DFT results

Task: estimate the PBEsol result for VO2 [P-1].
Answer: volume 11.4 Å³/atom
In experiments on VO2 (P21/c), the volume is 9.84 Å³/atom (diffraction).

Q: What does r2SCAN give for substitutional In on the Ga site (next to 2 N) in Ga₃NAs₂ [C222₁] (1 in 12)?
A: The theoretical widest gap near the Fermi level is 0.484 eV and the theoretical gap between filled and empty levels is 0.484 eV.

Q: What does HSE06 give for Ti6SnPb [F4132] (remark: doubtful: it includes the strain energy of another functional's geometry)?
A: The formation energy is -0.20 eV/atom.

Task: estimate the HSEsol+SOC result for a (0 0 1)-oriented surface of KGeTe₃ [P1̄] (19.6 Å film).
Answer: ionization energy 3.81 eV

Q: What does HSE06 give for the (11-20) surface of Hf2InC [R3m] (8.2 Å film)?
A: The work function is 3.33 eV.

Q: What does HSE06 give for InGaNSb [Pmn2₁]?
A: The density of states within about 0.2 eV of the Fermi level is 0.107 states/eV per atom.

Q: What does r2SCAN give for a (1 1 0)-oriented surface of Ti₃Au₅ [P4/mmm] (9.6 Å film) (remark: doubtful)?
A: The surface energy is 1.26 J/m2.

Q: What does SevenNet-l3i5 (machine-learned potential) give for HfZr₂Ga₂ [P4/mbm]?
A: The volume is 19.9 Å³/atom.

Q: What does HSE06 give for BaRh2Ge2 [I4/mmm]?
A: The density of states within about 0.2 eV of the Fermi level is 0.194 states/eV per atom.

Task: estimate the r2SCAN result for the (110) surface of CaBiO2I [Cmcm] (20.9 Å film).
Answer: electron affinity 2.16 eV

Q: What does HSE06 give for substitutional Pb on the Li site (6-fold site) in Li₂MgCoF₆ [R3] (1 in 8) (remark: doubtful)?
A: The theoretical widest gap near the Fermi level is 3.034 eV.

Task: estimate the HSEsol result for a (1 1 0)-oriented surface of AgSnCrSe₃ [Cmcm] (10.8 Å film).
Answer: net magnetic moment 0.50 μB/atom

Q: What does r2SCAN+D3(BJ)-ATM give for a neutral Se-on-Ga antisite (next to 1 Ga, 1 S and 2 Se) in a sheet of Ga2SeS (32-atom cell)?
A: The net spin moment of the cell is 1 μB and the largest spin moment on one atom is 0.386 μB.

Q: What does PET-MAD-S 1.6 (machine-learned potential) give for Sc₅Sb₄S [I4/mmm]?
A: The formation energy is -1.29 eV/atom.

Task: estimate the r2SCAN+rVV10 result for a two-dimensional (2D) nanosheet of CoSb₂O₃Br₂.
Answer: electron affinity 3.92 eV

Task: estimate the HSE06 result for a (1 0 0)-oriented surface of FePtPdNi [I4̄m2] (7.6 Å film).
Answer: theoretical band gap 0.00 eV

Task: estimate the SOGGA result for a (101̄0)-oriented surface of YPt₂Sn [P6₃/mmc] (7.8 Å film).
Answer: density of states within about 0.2 eV of the Fermi level 0.722 states/eV per atom

Q: What does HSE06 give for HfNbAu [P4/nmm]?
A: The theoretical band gap is 0.00 eV.

Q: What does PBEsol give for Sr₄Zn₄BiAs₃F₄ [I4mm]?
A: The shear modulus (Hill average) is 26.60 GPa, the Young's modulus (Hill average) is 68.70 GPa, the highest zone-centre vibration of the computed cell is 312.9 cm⁻¹, the energy of mixing from SrZnBiF and SrZnAsF in the P4/nmm structure is 13.70 meV/atom, the Poisson's ratio (Hill average) is 0.291 and the longitudinal speed of sound in a polycrystal is 3.897 km/s.

Task: estimate the MACE-MPA-0 (machine-learned potential) result for Ba₂Sb₂O₇ [Cmcm].
Answer: elastic Debye temperature 349.2 K

Q: What does PBEsol give for Pt substituting for Rh in Y2IrRh [P4/mmm] (1 in 8)?
A: The substitution energy is -0.72 eV.

Task: estimate the rVV10 result for a sheet of NbW2S5Te [Cm] (1 layer).
Answer: theoretical band gap 0.00 eV

Q: What does r2SCAN give for a neutral missing Te atom in CsCrTe₂ [R3̄m] (28-atom cell, from the pure elements)?
A: The formation energy is 2.21 eV.

Q: What does LDA give for a neutral missing Ti atom (site 2 of 3) in Ti₃CuAl₈ [Imm2] (24-atom cell, from the pure elements) (remark: doubtful: it includes the strain energy of another functional's geometry)?
A: The formation energy is 2.21 eV.